Calculated properties

GGA-PBE run on AuCd (P6̄m2) (remark: doubtful: it includes the strain energy of another functional's geometry) finished: E_f = -0.11 eV/atom [experiment: AuCd (Pm-3m): formation enthalpy = -37.8 kJ/mol, or -0.196 eV/atom]
GGA-PBEsol run on MgZn₂O₃ (Imm2) finished: E_f = -1.93 eV/atom
PET-OMat-S (machine-learned potential) run on YPb₃ (Pm3̄m) finished: E_f = -0.30 eV/atom [experiment: formation enthalpy = -112.1 kJ/mol (direct isoperibol calorimetry)]
rSCAN run on NbSi5C3Ge3 (P3m1) (remark: doubtful: it includes the strain energy of another functional's geometry) finished: E_f = 0.20 eV/atom
PET-OMAD-S (machine-learned potential) run on MoReSTe₃ (P3m1) (remark: doubtful: it includes the strain energy of another functional's geometry) finished: E_f = -0.10 eV/atom
MACE-MPA-0 (machine-learned potential) run on Li₅AsO (F4̄3m) finished: E_f = -0.81 eV/atom
PET-OMat-S (machine-learned potential) run on In8Sb7As (Fmm2) finished: E_f = -0.12 eV/atom
PET-OMat-S (machine-learned potential) run on Au₃Ag₂In₂Sb₃ (C2/m) finished: E_f = 0.01 eV/atom